| Crystal | Space group | Case | Method | Remark | Result | lab value |
|---|---|---|---|---|---|---|
| Sr2V0.125Sn0.875O4 | I4/mmm | random alloy | r2SCAN+U | - | mixing energy -0.3 meV/atom; symmetric Margules parameter W -0.018 eV per shared site; net spin magnetic moment per atom 0.00 μB/atom; theoretical density 5.65 g/cm³; departure of the cell volume from Vegard's law (positive if larger) 0.2 % | - |
| Mg3(BO3)2 | Pnnm | Cl on O's site, site 8h at 0.2 0.7 0.36, in the growth that favours it most | r2SCAN with HSE06 band edges | - | energy of defect formation with the Fermi level at the gap centre 2.47 eV | - |
| cobalt boride (Co5B16) | #51 | (001) slab, terminated by B (out of 3 B) over B, 2 Co, half a layer of B, 2 B, 4 B, 2 B (out of 3 B) and 2 B | DFT-r2SCAN | - | direction-averaged surface stress (tensile positive) 1.8 N/m | - |
| Ge3As2Se6 (0001) surface | #166 | terminated by Se over As, from the bulk band edges | DFT-HSE06 | - | electron affinity χ 4.27 eV | - |
| Ba2SiP2 (011) surface | #14 | terminated by Ba over BaP, from the bulk band edges | DFT-HSE06 | - | electron affinity χ 1.40 eV | - |
| mercury cadmium sulfide (Hg2CdS3) | #36 | (110) slab, terminated by Hg2S2 over HgCdS2, from the bulk band edges | r2SCAN+rVV10 | - | ionization potential 5.31 eV | - |
| scandium titanium oxide (Sc2TiO5) | #36 | (110) slab, terminated by 2 O over O, from the bulk band edges | DFT-r2SCAN | - | electron affinity χ 2.98 eV | - |
| Remeika phase La3Ru4Sn13 (111) surface | - | terminated by 3 Sn over 3 Sn and, on the other side, terminated by 3 Sn over Sn and 3 Sn | DFT-r2SCAN | - | avg. surface energy γs 1.14 J m⁻²; mean tensile surface stress τ (in-plane average) 0.5 N/m | - |
| CdO (cadmium(II) oxide) | #216 | (111) slab, terminated by O over Cd and, on the other side, terminated by Cd over O | DFT-r2SCAN | - | avg. surface energy γs 1.35 J m⁻²; mean tensile surface stress τ (in-plane average) -1.9 N/m | CdO (Fm-3m): mean surface energy = 0.5 J/m² (rough surface enthalpy from heat of dissolution of powder, heat of solution calorimetry) |
| lanthanum yttrium oxide (LaY7O12) | #15 | (001) slab, terminated by O over YO, O and LaY, from the bulk band edges | DFT-HSE06 | - | electron affinity χ -0.01 eV | - |
| GaN (gallium(III) nitride) | - | Sc(Ga)–S(N) pair | DFT-HSE06 | shallow levels aren't counted | most favorable charge state for all EF from VBM to CBM 1 e | - |
| BaB2Se4 | Cc | B vacancy, site 4a at 0.31 0.14 0.59 | r2SCAN+rVV10 with HSE06 band edges | - | no. of unpaired e⁻ (charge -1) 0.00; no. of unpaired e⁻ (charge -2) 1; no. of unpaired e⁻ (charge -3) 0.00 | - |
| ordered Mg0.5Zn0.5SnAs2 | #82 | Al(Zn), growth conditions giving the lowest defect formation energy | r2SCAN+rVV10 with HSE06 band edges | - | defect formation energy of the +1 charge state for EF at the valence band edge -0.52 eV; defect formation energy of the 0 charge state for EF at the valence band edge 0.45 eV | - |
| MgBe2S3 | Cc | Ho on Mg's site, in the growth that favours it most | r2SCAN with HSE06 band edges | further charges may be stable | energy of defect formation with the Fermi level at the gap centre 1.08 eV | - |
| In2GeS4 (100) surface | #62 | terminated by S over Ge | DFT-r2SCAN | - | S surface-atom displacement along the outward normal, referenced to the slab center 0.17 angstrom | - |
| 2H-molybdenum disulphide | #194 | V(S)–Se(S) pair | DFT-HSE06 | Se_S–v_S(-1) has its parts in two layers | acceptor ionization energy (−1/0) 0.78 eV; (−1/0) CTL below the CBM 0.66 eV | - |
| strontium palladium phosphide (SrPd2P2) | #139 | (001) slab, terminated by half a layer of P over Sr and, on the other side, terminated by half a layer of P over 2 Pd | DFT-r2SCAN | - | avg. surface energy γs 0.92 J m⁻²; mean tensile surface stress τ (in-plane average) 0.8 N/m | - |
| ordered Cd0.2Zn0.8Te0.8Se0.2 | #44 | self-trapped electron polaron | r2SCAN+rVV10 | no self-trapped carrier was found | self-trapping energy 0.00 eV | - |
| CaTa2O6 | Pnma | (100) surface, ending in 2 O over Ca, from the bulk band edges | DFT-r2SCAN | - | electron affinity χ 3.54 eV | - |
| TiGeO4 | #14 | Al(Ge) | r2SCAN with HSE06 band edges | - | full width at half maximum of the emission band at room temperature for electron capture at charge 0 0.66 eV | - |
| lanthanum iridium silicide (LaIrSi) | #198 | dilute-limit As incorporation | DFT-r2SCAN | it replaces Si; with a chemical potential of -1.7 eV for the replaced atom | solution energy relative to the elemental solute -1.93 eV | - |
| tetragonal lanthanum dicarbide (001) surface | - | terminated by C over La | DFT-r2SCAN | - | direction-averaged surface stress (tensile positive) 1.3 N/m | - |
| ordered Ba0.8Sr0.2F2 (121) surface | #87 | terminated by F over 4 F, from the bulk band edges | DFT-r2SCAN | - | electron affinity χ 0.52 eV | - |
| lanthanum zirconium oxide (La4Zr3O12) | #1 | Nb(Zr), Wyckoff position 1a (0.72, 0.41, 0.88) | DFT-HSE06 | - | (0/+1) CTL above the VBM 3.90 eV; donor ionization energy (0/+1) 1.58 eV; acceptor ionization energy (−1/0) 4.59 eV; (−1/0) CTL below the CBM 0.88 eV; (−2/−1) CTL above the VBM 4.91 eV; (−2/−1) CTL below the CBM 0.57 eV | - |
| lithium copper oxide (LiCuO) | #139 | Cl(O) | r2SCAN with HSE06 band edges | - | (0/+1) CTL above the VBM 1.19 eV; donor ionization energy (0/+1) 1.11 eV; acceptor ionization energy (−1/0) 1.79 eV; (−1/0) CTL below the CBM 0.50 eV | - |
| gamma-tellurium dioxide (011) surface | #19 | terminated by Te over 2 O, from the bulk band edges | DFT-r2SCAN | - | ionization potential 6.47 eV | - |
| Sc2CF2 | #164 | C(i) | DFT-HSE06 | - | (+3/+4) CTL above the VBM 0.57 eV; (+3/+4) CTL below the CBM 1.29 eV; (+2/+3) CTL above the VBM 0.77 eV; (+2/+3) CTL below the CBM 1.08 eV; (+1/+2) CTL above the VBM 0.95 eV; (+1/+2) CTL below the CBM 0.91 eV | - |
| stibioclaudetite (SbAsO3) | P21/c | (010) surface, ending in AsO over SbO, from the bulk band edges | r2SCAN+rVV10 | - | electron affinity χ 2.13 eV | - |
| V2Te2O7F2 | #2 | - | r2SCAN+U+rVV10 | - | volume per atom 12.7 Å³/atom | volume = 13.18 Å³/atom (293 K, diffraction) |
| ordered Hg0.25Zn0.75Se | #31 | N(Se), 4b site (0.24, 0.66, 0.36) | r2SCAN+rVV10 with HSE06 band edges | - | acceptor ionization energy (−1/0) 0.06 eV; (−1/0) CTL below the CBM 1.63 eV | - |
| Y2TeSe2 | Immm | Se vacancy | r2SCAN+rVV10 with HSE06 band edges | further charges may be stable | ZPL (h⁺ capture at q = +1) 1.25 eV; lattice relaxation energy for hole capture by the +1 charge state 0.67 eV; average phonon energy ⟨ħω⟩ for hole trapping at a defect of charge +1 17 meV; S (Huang–Rhys, lower bound) for h⁺ capture at q = +1 38.2; classical nonradiative hole-trapping barrier (defect charge +1 before capture) 0.13 eV; PL peak position for radiative hole capture by the +1 charge state 0.58 eV | - |
| ZnBeGe2N4 | #82 | V(Zn) | r2SCAN with HSE06 band edges | - | (−2/−1) CTL above the VBM 1.76 eV; (−2/−1) CTL below the CBM 2.07 eV | - |